r²SCAN run on TiPtPb [F4̄3m], (100) face finished: surface energy per unit area = 1.49 J m-2
r²SCAN run on Al₂CTe [P4₁2₁2] finished: calculated smallest valence-to-conduction band separation at the same k-point = 1.69 eV
r²SCAN+U run on AgVO₃ [R3c] finished: atomic volume = 11.2 Å³ per atom [lab value: AgVO3 (C2/c): volume 14.08 Å³/atom (diffraction)]
r²SCAN run on MgCu₃ [Pm3̄m] finished: theoretical density = 6.90 g/cm^3, cohesive energy Ec = 3.37 eV/atom, Fermi-level density of states = 0.299 per eV per atom
r²SCAN+rVV10 run on Bi₂SnS₄ [P6₃mc] finished: net magnetic moment μ = 0.00 μB per atom
Boltzmann equation in r²SCAN+rVV10 run on Cs₂CdSiSe₄ [Pca2₁], temperature: 300 finished: BTE-calculated mean phonon thermal conductivity κph at 300 K using the r²SCAN functional = 0.33 W/(m K), r2SCAN+vdW average phonon linewidth-to-frequency ratio at 300 K = 5.3 %, wave-like tunneling fraction of the lattice thermal conductivity at 300 K from r2SCAN with van der Waals corrections = 57 %
r²SCAN run on SrTi2SnO6 [Amm2] finished: atomic volume = 13.4 Å³ per atom
AMSET without the carriers' screening of phonons (r²SCAN's bands fitted to HSE06's, with spin-orbit coupling) run on In₄S₃ [Pnnm], temperature: 600, bands: hse06, carriers: holes, doping: 19 finished: Seebeck coefficient calculated with AMSET at 600 K and a hole concentration of 10¹⁹ cm⁻³ = 308 μV K⁻¹, AMSET power factor S²σ at optimal hole doping at 600 K = 4.9 μW/(cm K²), (S²σ)_max for hole doping along the highest-PF axis (AMSET, T = 600 K) = 8.1 μW/(cm K²), p-type power factor anisotropy at 600 K (AMSET, best-axis peak over worst-axis value at the same doping) = 3.2, p-type zT_max at 600 K for an assumed κ_lat = 0.25
r²SCAN run on Mg₆GaGe₂ [P6̄2m] finished: ωp,mid/ωp,max (principal values) = 0.44, solar absorptivity of a planar surface = 40 %, light transmittance τv of a layer of thickness 10 nm under daylight illumination = 10 %, −ε1/ε2 at 633 nm = 0.00, R(633 nm) = 58 %, reflectivity difference ΔR between polarisations at λ = 633 nm = 5 points
DFT-LDA run on Ba₇PbBe₄Ti₇O₂₆ [Cm] finished: theoretical density = 6.19 g/cm^3
r²SCAN run on MoCrAlB₂ [Cmcm] finished: formation energy = -0.41 eV/atom
r²SCAN run on LuGaO₃ [P6₃cm] finished: phonon thermal conductivity κph in the direction where it is highest, from the Boltzmann equation with r2SCAN at 300 K = 17.30 W/(m K)
HSE run on CsBa₂I₅ [Cmcm] finished: net magnetic moment μ = 0.00 μB per atom
r²SCAN+U run on Nd₃Ni₂TaO₉ [P2₁/c] finished: incompressibility = 167 GPa
HSE run on Bi₁₂WMo₃Te₂O₃₆ [P1] finished: calculated bandgap = 2.97 eV
r²SCAN run on GeSiP₂H₂ [Cm] finished: atomic volume = 17.5 Å³ per atom